DFT results

crystal  space group  case  method  remark  result  observed
Ba2YFe3O8  P4/mmm, No. 123  -2.25% (100) biaxial strain, out-of-plane dimension fixed  hybrid DFT (HSE06)  -  highest spin magnetic moment among all atomic sites 4.178 μB  unstrained Ba2YFe3O8 (P4/mmm): ordered moment = 3.49 μB (for Fe, 295 K, neutron powder diffraction)
TlMnBr3  Pm-3m, No. 221  -  DFT (LDA)  doubtful: the result may have an error that comes from the set-up or the analysis  highest spin magnetic moment among all atomic sites 4.206 μB  -
ZnCoS2  P-4m2, No. 115  at the lattice parameters of ZnCoSe2  TASK  -  highest spin magnetic moment among all atomic sites 2.414 μB  -
MgCr5O8  F-43m, No. 216  -  DFT (r2SCAN)  -  highest spin magnetic moment among all atomic sites 3.373 μB  -
Ag2Cr2SnS6  C2/c  -  hybrid DFT (HSE06)  -  highest spin magnetic moment among all atomic sites 3.033 μB  -
ScCr2AlO6  R3, No. 146  uniaxially strained by +1.6% along [0001]  DFT-PBEsol  -  highest spin magnetic moment among all atomic sites 2.805 μB; E_MAE (easy axis > 0) -0.003 meV atom⁻¹; magnetocrystalline anisotropy energy density (positive for an easy axis) -0.053 MJ/m³; orbital contribution to the magnetic moment of the most magnetic element -0.028 μB; strain energy 1.705 meV atom⁻¹; uniaxial stress (+ tensile, − compressive) 3.760 GPa  -
Mn3Mg3Se2Te4  Cm, No. 8  -  hybrid DFT (HSE06)  -  highest spin magnetic moment among all atomic sites 4.505 μB  -
CsTlVF2Br4  I-4m2, No. 119  -  hybrid DFT (HSE06)  -  highest spin magnetic moment among all atomic sites 1.002 μB  -
CsAgRuCl6  P312, No. 149  -  DFT (r2SCAN)  -  highest spin magnetic moment among all atomic sites 1.333 μB  -
CuF3 (copper(III) fluoride)  C2/m, No. 12  -  r2SCAN+D3(BJ)  -  highest spin magnetic moment among all atomic sites 1.124 μB; median of the optical transition energies 3.580 eV  -
Cu2RhBr6  R-3, No. 148  -  HSE06+D3(BJ)  -  highest spin magnetic moment among all atomic sites 0.255 μB  -
ordered SrCuCrTe0.5S2.5  Pm, No. 6  at the lattice parameters of Ba2Cu2Cr2TeS5  DFT (LDA)  -  highest spin magnetic moment among all atomic sites 2.815 μB  -
FeWO4Cl  Pmmn, No. 59  ferromagnetic alignment  rev-vdW-DF2  -  highest spin magnetic moment among all atomic sites 3.901 μB  -
ZnCoO2  Pmmm  -  EV93  -  highest spin magnetic moment among all atomic sites 2.448 μB  -
CsFeI2Br  C2/m, No. 12  moments aligned ↑↑↓  DFT-PBEsol  -  highest spin magnetic moment among all atomic sites 3.190 μB; relative energy ΔE (FM start = 0) -2.905 meV per Fe atom  -
BaEuCu2Se2F2  P4mm  -  DFT (r2SCAN)  -  highest spin magnetic moment among all atomic sites 6.565 μB; median of the optical transition energies 5.034 eV  -
V2MoSe6  P-6m2, No. 187  under uniaxial strain of +2% in the [11-20] direction, other dimensions fixed  r2SCAN+rVV10  -  highest spin magnetic moment among all atomic sites 1.143 μB; strain energy 3.761 meV atom⁻¹; uniaxial stress (+ tensile, − compressive) 2.845 GPa  -
KMnVF6  P312, No. 149  under biaxial strain of -3% in the (0001) plane  DFT (r2SCAN)  -  highest spin magnetic moment among all atomic sites 4.596 μB; strain energy 8.429 meV atom⁻¹; direction-averaged in-plane stress σip (positive for tension) -2.594 GPa  -
C12H14MnN4O14  P-1, No. 2  at 1.5 gigapascals  hybrid DFT (HSE06)  -  highest spin magnetic moment among all atomic sites 4.141 μB  -
C12H10CuN12  P-1, No. 2  -  DFT (LDA)  -  highest spin magnetic moment among all atomic sites 0.550 μB  -
Ba2LaRuO6  R-3, No. 148  uniaxially strained by +2% along [0001]  r2SCAN+SOC  -  highest spin magnetic moment among all atomic sites 2.086 μB; largest single-atom μ_orb (magnitude) 0.023 μB  unstrained Ba2LaRuO6 (P-1): ordered moment = 1.96 μB (powder, for Ru, neutron diffraction)
Na2AuCoO4  Pm, No. 6  at 8 gigapascals  vdW-DF-C09  -  highest spin magnetic moment among all atomic sites 1.467 μB  -
TiCr2MnO8  Cm, No. 8  -  DFT (r2SCAN)  -  highest spin magnetic moment among all atomic sites 2.537 μB  -
La2FeAlO6  C2/m, No. 12  +3% (001) biaxial strain, out-of-plane dimension fixed  optB88-vdW  -  highest spin magnetic moment among all atomic sites 3.931 μB  -
AgNiI4  C2, No. 5  -  hybrid DFT (HSE06)  -  highest spin magnetic moment among all atomic sites 1.516 μB  -
Cu2Cr3SbSe8  R-3m, No. 166  ferromagnetic alignment  AM05  -  highest spin magnetic moment among all atomic sites 2.965 μB  -
HoSCl  Pmmn, No. 59  -  rev-vdW-DF2  -  highest spin magnetic moment among all atomic sites 3.757 μB  -
MnLi2SiTe4  I-42m  on the lattice of MgLi2SiTe4  TASK  -  highest spin magnetic moment among all atomic sites 4.507 μB  -
PbVS3  Cmc21, No. 36  FM state  hybrid DFT (HSE06)  -  highest spin magnetic moment among all atomic sites 1.101 μB  -
HoSe (holmium monoselenide)  I4/mmm, No. 139  uniaxially strained by +2% along [100]  DFT-PBEsol  -  highest spin magnetic moment among all atomic sites 3.403 μB  -
Rb2CuCrI6  P-3m1, No. 164  -  DFT (r2SCAN)  -  highest spin magnetic moment among all atomic sites 3.240 μB  -
MnTcF6  Fm-3m, No. 225  opposite spins on successive (111) layers  DFT (r2SCAN)  -  highest spin magnetic moment among all atomic sites 4.543 μB  -